4H-SiC (P6<sub>3</sub>mc, #186), uniaxially strained by -1% along [11-20] by HSE03 => calculated bandgap 2.8 eV [observed: unstrained SiC (4H, P63mc): band gap = 3.2 eV (300 K)]
ordered Ba<sub>0.5</sub>Sr<sub>0.5</sub>ZrO<sub>3</sub> (P4/mmm, #123) by revPBE => calculated bandgap 3.3 eV
Mn4N (Pm-3m) by GGA-PBE (remark: doubtful) => calculated bandgap 0.0 eV
TaN (P63/mmc), -0.5% biaxial strain in the (11-20) plane by GGA-PBEsol => calculated bandgap 0.0 eV [observed: unstrained TaN (ε, hexagonal B35): band gap = 0 eV (a metal, no gap)]
strontium zirconium oxide SrZrO<sub>3</sub> (Imma, #74) by HSE06@PBE => calculated bandgap 5.5 eV
lead telluride PbTe, two-dimensional structure by optB88-vdW => calculated bandgap 1.3 eV
GeSb<sub>2</sub>Se<sub>2</sub>Te<sub>2</sub> (R-3m, #166), pressure: 3 GPa by GGA-PBEsol => calculated bandgap 0.0 eV
Ge4SSeTe2 (Pm), Pm order with 33% unlike pairs by DFT-LDA => calculated bandgap 0.4 eV
HfZrGe4Si2O16 (C2/m) by HSE06@PBE => calculated bandgap 3.7 eV
ordered CdS<sub>0.75</sub>Te<sub>0.25</sub> (P3m1, #156), biaxial ε<sub>∥</sub> = -2.4%, (0001) plane by PBEsol0 => calculated bandgap 0.9 eV
4H-Si, biaxial ε<sub>∥</sub> = +2%, (11-20) plane by PBE0 => calculated bandgap 1.6 eV [observed: unstrained Si (adamantine, Fd-3m): band gap = 1.12 eV (300 K)]
rock-salt HfN (Fm-3m), +0.5% biaxial strain in the (001) plane by WC => calculated bandgap 0.0 eV [observed: unstrained HfN (Fm-3m): band gap = 0 eV (a metal, no gap)]
B3 TiC by HSE03 => calculated bandgap 0.9 eV
zirconium tin selenide ZrSnSe<sub>4</sub> (P-3m1, #164), biaxial ε<sub>∥</sub> = +1%, (0001) plane by PBE0 => calculated bandgap 1.6 eV
tin platinum selenide Sn<sub>3</sub>PtSe<sub>8</sub> (C2/m, #12), biaxial ε<sub>∥</sub> = +0.5%, (001) plane by HSE06@PBE => calculated bandgap 0.9 eV
ordered Cs<sub>0.5</sub>Rb<sub>0.5</sub>PbBr<sub>3</sub> (P4/mmm, #123), fixed CsRbPb<sub>2</sub>I<sub>6</sub> cell by PBE+D3(BJ) => calculated bandgap 2.1 eV
CdB<sub>2</sub>I<sub>8</sub> (P-3m1, #164) by HSE06@PBE => calculated bandgap 1.3 eV
ordered In<sub>0.25</sub>Ga<sub>0.25</sub>Al<sub>0.5</sub>N (P3m1, #156), uniaxially strained by +3% along [0001] by GW (G₀W₀@PBE) => calculated bandgap 1.7 eV
Mo2S3Se (P3m1), -2% uniaxial strain along [0001] by PBE0@PBE => calculated bandgap 1.7 eV [observed: Mo2S3Se (alloy, P63/mmc): optical gap = 1.79 eV (1 layer, photoluminescence)]
monoclinic ZrO2 (P21/c), at 16 GPa by GGA-PBE => calculated bandgap 4.3 eV [observed: ZrO2 (P21/c) at ambient pressure: band gap = 5.5 eV]
calcium lead oxide Ca<sub>2</sub>PbO<sub>4</sub> (Pbam, #55) by PBE0@PBE => calculated bandgap 3.4 eV [observed: band gap = 2.94 eV (orthorhombic, powder)]
InGaScAlO<sub>6</sub> (Cm, #8), pressure: 2.5 GPa by HSE => calculated bandgap 4.4 eV
mercury tin sulfide HgSn<sub>3</sub>S<sub>4</sub> (R-3m, #166) by GGA-PBEsol => calculated bandgap 0.0 eV
hexagonal Lu<sub>2</sub>O<sub>3</sub>, biaxial ε<sub>∥</sub> = +1.5%, (0001) plane by HSE06@PBE => calculated bandgap 5.8 eV [observed: unstrained Lu2O3 (cubic, Ia-3): band gap = 5.8 eV]
beta-Ag<sub>2</sub>Te, biaxial ε<sub>∥</sub> = +3%, (001) plane by GGA-PBE => calculated bandgap 0.0 eV [observed: unstrained Ag2Te (P21/c): band gap = 0.06 eV (bulk)]
ordered W<sub>0.5</sub>Mo<sub>0.5</sub>Se<sub>0.5</sub>Te<sub>1.5</sub> (P3m1, #156), -2.4% equibiaxial strain in (0001), other strain components zero by GGA-PBEsol => calculated bandgap 0.6 eV
hexagonal BN by HSE => calculated bandgap 4.8 eV [observed: band gap = 5.9 eV (hexagonal)]
wurtzite AlP (P63mc), +2% uniaxial strain along [1-100] by HSE06@PBE => calculated bandgap 2.5 eV [observed: unstrained AlP (zincblende, F-43m): band gap = 2.41 eV (300 K, indirect)]
rock salt CoH by HSE => calculated bandgap 0.0 eV
W2SSe3, sheet, +0.5% biaxial strain in its plane by GGA-PBEsol => calculated bandgap 0.0 eV
Cd4S3Se (P3m1) by B3LYP => calculated bandgap 1.9 eV
A-type Y<sub>2</sub>O<sub>3</sub> (P-3m1, #164), +1% equibiaxial strain in (0001), other strain components zero by GGA-PBE => calculated bandgap 4.1 eV [observed: unstrained Y2O3 (Ia-3): band gap = 5.6 eV (approximate)]